Simulation summary

Compound	Symmetry	Theory	Bulk modulus [GPa]	experiment
MgV4Os5	P4/mmm	DFT (r2SCAN)	246	-
PbTiS$_2$ (lead titanium sulfide)	R$\bar{3}$m	DFT (r2SCAN)	53	-
SrCd$_2$Sb$_2$ (strontium cadmium antimonide)	P$\bar{3}$m1	r2SCAN+rVV10	45	-
intermetallic LaZrIr	P4/nmm	r2SCAN+D4	101	-
polar orthorhombic ZrO$_2$	-	r2SCAN+rVV10	211	ZrO2 (P21/c): bulk modulus = 159 GPa (powder, 298 K, synchrotron X-ray diffraction under hydrostatic pressure)
intermetallic Mn$_2$Pd$_7$Sn$_3$	I4/mmm	DFT (r2SCAN)	148	-
Sc$_3$Ti$_5$N$_8$ (scandium titanium nitride)	R$\bar{3}$m	DFT (r2SCAN)	264	-
ScRuGe	P-62m	DFT (r2SCAN)	160	-
Co$_3$B (cobalt boride)	I$\bar{4}$	DFT (r2SCAN)	251	-
orthorhombic CoLa$_2$O$_4$	Cmce	DFT (r2SCAN)	137	-
HfTiN (hafnium titanium nitride)	Pmn2$_1$	DFT (r2SCAN)	202	-
ZrTi$_2$Sb (zirconium titanium antimonide)	P4$_2$/mmc	DFT (r2SCAN)	109	-
intermetallic Mo$_4$Ru	R$\bar{3}$m	DFT (r2SCAN)	277	-
GaCuTeS	Cc	r2SCAN+rVV10	71	-
BaSrV$_4$N$_8$ (barium strontium vanadium nitride)	P$\bar{3}$1m	DFT (r2SCAN)	95	-
Sc$_9$Sn$_3$N$_2$ (scandium tin nitride)	P$\bar{3}$m1	DFT (r2SCAN)	96	-
YAgTe$_2$ (yttrium silver telluride)	P$\bar{4}$2$_1$m	r2SCAN+rVV10	47	-
Ag$_2$TeS$_3$	Cc	DFT (r2SCAN)	29	-
intermetallic Mn$_3$Ni$_5$	Cmmm	DFT (r2SCAN)	168	-
Li5MoBr8	Cmmm	r2SCAN+U	21	-
intermetallic Sc$_5$WRu$_6$	Cmmm	DFT (r2SCAN)	175	-
V3Ni7	C2/m	DFT (r2SCAN)	226	-
Ce$_4$N$_3$F	Cmmm	DFT (r2SCAN)	101	-
intermetallic YNiGa	Pnma	r2SCAN+rVV10	102	-
intermetallic LaIn$_4$	Imma	DFT (r2SCAN)	54	-
PdSO$_4$	P4$_2$/m	DFT (r2SCAN)	34	-
intermetallic MnCu	P4/mmm	DFT (r2SCAN)	116	-
BaLiB$_3$S$_6$	Cc	r2SCAN+rVV10	26	-
Sc$_3$Sb$_2$Se	Immm	DFT (r2SCAN)	74	-
Cs$_2$SbBr$_5$	I4mm	r2SCAN+rVV10	12	-
Mg$_4$Te$_3$Se	Pmn2$_1$	DFT (r2SCAN)	40	-
intermetallic SrAl$_3$	P6$_3$/mmc	DFT (r2SCAN)	56	-